{"formula": "YTiPd6", "sg": "Pmm2", "xc": "r2SCAN+SOC", "density of states within about 0.2 eV of the Fermi level [states/eV per atom]": 0.379}
{"formula": "phenanthrene (C14H10)", "case": "at 2 GPa", "xc": "rVV10", "remark": "doubtful", "mean electron effective mass [m_e]": 2.32}
{"formula": "Rh5RuAl6", "sg": "Cmmm", "xc": "SevenNet-l3i5 (machine-learned potential)", "shear modulus (Hill average) [GPa]": 64.87, "Young's modulus (Hill average) [GPa]": 175.7, "Poisson's ratio (Hill average)": 0.354, "longitudinal speed of sound in a polycrystal [km/s]": 6.016, "transverse speed of sound in a polycrystal [km/s]": 2.857, "elastic Debye temperature [K]": 401.5}
{"formula": "C4H4GaI3N2", "sg": "P-1, #2", "case": "-1.2% biaxial strain in the (010) plane", "xc": "r2SCAN+D3(BJ)", "volume [Å³/atom]": 19.1, "observed": "unstrained C4H4GaI3N2 (P-1): volume = 19.56 Å³/atom (123 K, diffraction)"}